Simulation summary

compound	space group	system	functional	remark	result	lab value
face-centered cubic Au	-	-	r2SCAN+rVV10	-	stiffness matrix element C44 30.59 GPa; VRH Poisson's ratio 0.438; longitudinal wave speed c$_{L}$ in a polycrystal 3.197 km s⁻¹; polycrystalline shear wave velocity 1.058 km s⁻¹; Debye characteristic temperature from elastic data 138.5 K	C44 = 42 GPa (cubic, single crystal, 296.5 K), Poisson's ratio = 0.44 (annealed), longitudinal speed of sound = 3240 m/s (293 K, hard-drawn), transverse speed of sound = 1200 m/s (293 K, hard-drawn), Debye temperature = 165 K (low-temperature value)
In-Bi compound InBi	P6$_{3}$/mmc	-	DFT (PBE)	-	formation energy per atom 0.08 eV atom⁻¹	-
Mg-Zr-Bi compound MgZrBi$_{2}$	R$\bar{3}$m	+0.5% uniaxial deformation along [0001]	MACE-MPA-0 (machine-learned potential)	-	V/N 27.5 A^3/atom	-
hafnium nickel silicide (Hf$_{2}$Ni$_{3}$Si$_{4}$)	Cmce	biaxially strained by +1% in the (001) plane	DFT (PBE)	-	length of lattice vector a 5.243 angstrom; unit cell dimension b 13.82 angstrom; cell length c 6.831 angstrom; density 8.662 g/cm^3; mean NN distance 2.429 angstrom; minimum distance from Si to its nearest neighbors 2.311 angstrom	-
CSi3	P3m1	-	LAK	-	formation energy per atom 0.33 eV atom⁻¹	-
Cs2O6IBr	Cm	-1% biaxial strain in the (001) plane	DFT (PBEsol)	without LO-TO splitting	highest optical phonon frequency at Γ 784 cm-1	-
scandium indium aluminum nitride (Sc$_{3}$InAlN$_{5}$)	R3m	biaxially strained by +2% in the (0001) plane	DFT (PBEsol)	-	effective mass of electrons 0.39 m0	-
calcium strontium sulfide (Ca$_{3}$SrS)	Pm$\bar{3}$m	-	PET-OMAD-S (machine-learned potential)	-	compression modulus 24 GPa	-
L12 TiPd3	Pm-3m	-	rSCAN	-	compression modulus 201 GPa	-
cobalt telluride (Co$_{3}$Te$_{4}$)	Fd$\bar{3}$m	biaxially strained by +3% in the (001) plane	SevenNet-l3i5 (machine-learned potential)	-	energy relative to the unstrained structure 16.86 meV/atom; avg. in-plane stress (+ = tension) 4.281 GPa	-
Hf$_{5}$CN$_{4}$	C2/m	-0.5% uniaxial deformation along [010]	DFT (PBE)	-	distance from Hf to its farthest first-shell neighbor 2.310 angstrom; average Poisson strain 0.127 %	-
SiH	P-3m1	-1% biaxial strain in the (0001) plane	r2SCAN+D3(BJ)	-	energy relative to the unstrained structure 1.600 meV/atom; avg. in-plane stress (+ = tension) -1.547 GPa	-
rock-salt GeSe	Fm-3m	-	PET-MAD-S 1.6 (machine-learned potential)	-	longitudinal wave speed c$_{L}$ in a polycrystal 4.376 km s⁻¹; polycrystalline shear wave velocity 2.573 km s⁻¹; Debye characteristic temperature from elastic data 301.1 K	-
tetragonal PbTiO$_{3}$	P4mm	-	DFT (PBEsol)	doubtful	effective mass of electrons 1.02 m0	-
Ti-Mn-Fe compound Ti$_{2}$MnFe	P4/mmm	biaxially strained by +0.75% in the (001) plane	DFT (r2SCAN)	doubtful	theoretical bandgap 0.00 eV	-
W$_{2}$S$_{3}$Se	Pmm2	+2% uniaxial deformation along [001]	PET-OMAD-S+D3(BJ) (machine-learned potential)	-	lowest Γ-point phonon frequency excluding acoustic modes (imaginary reported as negative) 30.39 cm-1	-
MoSi$_{2}$C$_{3}$	P3m1	-	SevenNet-l3i5 (machine-learned potential)	without LO-TO splitting	highest optical phonon frequency at Γ 858 cm-1	-
cesium silver oxide (CsAgO)	I4/mmm	I$\bar{4}$m2 symmetry prior to optimization	MACE-MPA-0 (machine-learned potential)	-	formation energy per atom -0.87 eV atom⁻¹	-
zinc-blende GaAs	F-43m	-	DFT (PBE)	-	longitudinal wave speed c$_{L}$ in a polycrystal 4.680 km s⁻¹; polycrystalline shear wave velocity 2.798 km s⁻¹; Debye characteristic temperature from elastic data 318.5 K	longitudinal speed of sound = 5.12 km/s, transverse speed of sound = 3.35 km/s (single crystal, 300 K, piezoelectrically active shear mode), Debye temperature = 360 K (300 K)
platinum selenide (PtSe$_{2}$)	-	sheet	PW91	without LO-TO splitting	highest optical phonon frequency at Γ 223 cm-1	-
ferruccite (NaBF4)	Cmcm	-	DFT (PBEsol)	-	formation energy per atom -2.98 eV atom⁻¹	formation enthalpy = -1845 kJ/mol, or -3.187 eV/atom (298 K, Kubaschewski's thermochemical tables)
NbMo3	R-3m	-	MACE-MPA-0 (machine-learned potential)	without LO-TO splitting	highest optical phonon frequency at Γ 244 cm-1	-
Se2S	C2	-1% biaxial strain in the (001) plane	DFT-LDA	-	V/N 21.6 A^3/atom	-
cobalt vanadium germanide (Co$_{4}$V$_{4}$Ge$_{7}$)	I4/mmm	-	DFT (PBE)	-	formation energy per atom -0.23 eV atom⁻¹	-
CaCu5-type ThIr$_{5}$	-	-	MACE-MPA-0 (machine-learned potential)	-	V/N 18.0 A^3/atom	volume = 17.61 Å³/atom (diffraction)
gallium aluminum nitride (Ga$_{5}$AlN$_{6}$)	R3	biaxially strained by -2.4% in the (0001) plane	DFT (PBEsol)	-	effective mass of electrons 0.21 m0	-
cuprite-type Ag$_{2}$O	-	ε$_{biax}$ = -2.4% in the (001) plane, all other strains zero	B3LYP	-	theoretical minimum direct energy gap 1.642 eV	unstrained Ag2O (Pn-3m): band gap = 1.46 eV
barium antimonide (Ba$_{4}$Sb$_{3}$)	I$\bar{4}$3d	-	MACE-MPA-0 (machine-learned potential)	-	stiffness matrix element C11 11.40 GPa; stiffness matrix element C12 16.99 GPa; stiffness matrix element C44 2.51 GPa	-
Ti-Ag compound Ti$_{2}$Ag	I4/mmm	-	DFT (PBE)	-	mean Fermi speed 3.127 10⁵ m/s	-
Y3Sc2AlN6	P3m1	+2.4% uniaxial strain along [11-20]	PET-OMat-S (machine-learned potential)	-	energy relative to the unstrained structure 5.299 meV/atom; stress along the uniaxial loading direction (positive for tension) 5.578 GPa	-
Ga$_{4}$TeSe$_{3}$	P3m1	-	vdW-DF-cx	-	effective mass of electrons 0.08 m0	-
antifluorite Li$_{2}$Te	-	+0.75% uniaxial deformation along [001]	rSCAN	-	theoretical bandgap 2.88 eV	-